DFT results

DFT (r2SCAN) predicts that the potassium sodium scandium oxide K2NaScO3 in Cmme has a V/N of 17.8 Å^3/atom.

DFT (r2SCAN) gives Mg4Al5 in P63/mmc a V/N of 20.8 Å^3/atom.

DFT (r2SCAN) predicts that the thallium palladium fluoride TlPdF3 in Pm-3m has a V/N of 15.9 Å^3/atom.

r2SCAN+rVV10 predicts that MnTeSe4 in P2/m has a V/N of 24.0 Å^3/atom.

DFT (r2SCAN) predicts that ZrPd5Zn4 in P4/mmm has a V/N of 14.8 Å^3/atom.

r2SCAN+rVV10 predicts that RbPaAt6 in C2/m has a V/N of 50.4 Å^3/atom.

DFT (r2SCAN) gives the Mg-Au-Sn compound Mg6AuSn in P4/mmm a V/N of 20.5 Å^3/atom.

In experiments on Mg2Ga (P-62c), the volume is 20.15 Å³/atom (diffraction). DFT (r2SCAN) gives the Mg-Ga compound Mg2Ga in Cmcm a V/N of 19.7 Å^3/atom.

DFT (r2SCAN) gives Dy5Ge3B in P6_3/mcm a V/N of 22.6 Å^3/atom.

DFT (r2SCAN) predicts that the Pd-Pt-Au compound Pd4PtAu7 in P-3m1 has a V/N of 16.4 Å^3/atom.

r2SCAN+rVV10 predicts that the Ba-Pt-Au-Bi compound BaPtAuBi2 in P2_1/m has a V/N of 27.0 Å^3/atom.

DFT (r2SCAN) gives YSbS in I4/mmm a V/N of 24.0 Å^3/atom.

DFT (r2SCAN) predicts that the barium indium germanide Ba3In8Ge3 in Immm has a V/N of 28.5 Å^3/atom.

DFT (r2SCAN) predicts that the zinc tin fluoride ZnSnF4 in C2/c has a V/N of 17.1 Å^3/atom.

r2SCAN+U+rVV10 predicts that the cesium manganese indium chloride Cs2MnInCl6 in R-3m has a V/N of 29.4 Å^3/atom.

DFT (r2SCAN) predicts that Ba2RhRuO6 in C2/m has a V/N of 13.8 Å^3/atom.

DFT (r2SCAN) gives Ru5RhAl6 in Cmmm a V/N of 13.2 Å^3/atom.

r2SCAN+rVV10 predicts that the cesium strontium copper bromide Cs3SrCu2Br9 in P-3m1 has a V/N of 31.6 Å^3/atom.

DFT (r2SCAN) gives the Sc-Mg-Co compound Sc7Mg2Co2 in Imm2 a V/N of 21.9 Å^3/atom.

When Na2Tl (C2221) is measured, the volume is 30.14 Å³/atom (diffraction). DFT (r2SCAN) predicts that the Na-Tl compound Na2Tl in C222_1 has a V/N of 29.7 Å^3/atom.

DFT (r2SCAN) predicts that the Mg-In compound Mg3In11 in Immm has a V/N of 25.8 Å^3/atom.

r2SCAN+rVV10 gives Ba6P2SBr2 in C2/m a V/N of 38.6 Å^3/atom.

DFT (r2SCAN) predicts that the hafnium cobalt telluride Hf3CoTe in P2_1/m has a V/N of 20.2 Å^3/atom.

r2SCAN+rVV10 gives CsAgSrCl4 in P21/m a V/N of 30.1 Å^3/atom.